* Cs2Pt3Se4 in Fmmm: SevenNet-l3i5 (machine-learned potential) volume per atom 32.2 Å3/atom
* Hg2SeTe in P3m1, trigonal: BEEF-vdW volume per atom 35.2 Å3/atom
* HP-bismuth trioxide, (0001) plane strained biaxially by -0.8%: DFT-PBEsol volume per atom 15.2 Å3/atom [experiment: unstrained Bi2O3 (P-421c): volume 16.91 Å³/atom (diffraction)]
* RbLaIn2I6 in R3, rhombohedral: r2SCAN+SOC volume per atom 50.2 Å3/atom
* CaScPt2 in Amm2: DFT-HSE06 volume per atom 20.6 Å3/atom
* Rb4AuI3 in Cmmm: CHGNet 0.3.0 (machine-learned potential) volume per atom 53.9 Å3/atom
* In2SbS in P4/mmm, tetragonal: TM volume per atom 24.6 Å3/atom
* Al3InAs4 in P-43m, cubic, under 6 GPa pressure: DFT-PBEsol volume per atom 22.3 Å3/atom
* Ba2ScO3F in P4/nmm, tetragonal, -0.8% [001] uniaxial strain: r2SCAN+SOC volume per atom 16.7 Å3/atom
* Mg2Si in P-62m: PET-MAD-S 1.6 (machine-learned potential) volume per atom 19.4 Å3/atom [experiment: Mg2Si (Fm-3m): volume 21.34 Å³/atom (diffraction)]
* In3GaTe2SeS in Cm: HSE06+D3(BJ) volume per atom 29.6 Å3/atom
* SrPtCu4 in P-6m2, hexagonal: SCAN volume per atom 15.9 Å3/atom
* Nb4CN in P-3m1, trigonal: SevenNet-l3i5 (machine-learned potential) volume per atom 14.2 Å3/atom
* platinum dinitride in Pa-3, cubic, +0.75% [001] uniaxial strain: MACE-MPA-0 (machine-learned potential) volume per atom 9.8 Å3/atom
* CdZn4Se4Te in R3m, -1.6% biaxial strain in the (11-20) plane: SOGGA volume per atom 23.8 Å3/atom
* In2AsSb in I-42d, tetragonal: optB88-vdW volume per atom 33.3 Å3/atom